DFT results

* InBiSb2Te6, free-standing 2D crystal: HSE06 (remark: doubtful) ionization energy 5.48 eV
* LiOH (P4/nmm), sheet, 2 layers: PBEsol+D3(BJ) ionization energy 4.91 eV
* orthorhombic LiGaSSe(100) surface (Pmn21), 7.8 Å thick: PBE ionization energy 5.76 eV
* rock-salt PbTe (Fm-3m), (110) surface, 4.6 Å film: PBE ionization energy 4.76 eV; vs lab value: PbTe (Fm-3m): ionisation energy 5 eV (photoemission threshold)
* rhombohedral Sc2SeTe2 (R3m), free-standing 2D crystal, 3 layers thick: LDA (remark: doubtful) ionization energy 5.25 eV
* BiSbSeTe2 (Pm), sheet, 2 layers: LDA (remark: doubtful) ionization energy 5.07 eV
* rock-salt stannous telluride(001) surface (Fm-3m), 12.6 Å thick: r2SCAN (remark: doubtful: the k-points may have missed a band edge, or a crossing of bands) ionization energy 4.24 eV
* Zn5S2Se2Te (Imm2), (010) surface, 8.0 Å film: r2SCAN ionization energy 5.43 eV
* orthorhombic Ge2SSe (Pmc21), free-standing 2D crystal, 1L: SCAN ionization energy 4.79 eV; vs lab value: Ge2SSe (alloy, Pnma): ionisation energy 5.6 eV (XPS)
* Cd2SSe (P3m1), (11-20) surface, 8.4 Å film: HSE06@PBE ionization energy 6.58 eV
* trigonal GaSc2N3(10-10) surface (P-3m1), 10.9 Å thick: HSEsol ionization energy 4.99 eV
* zinc-blende cadmium monoxide(110) surface, 10.9 Å thick: PBE ionization energy 5.72 eV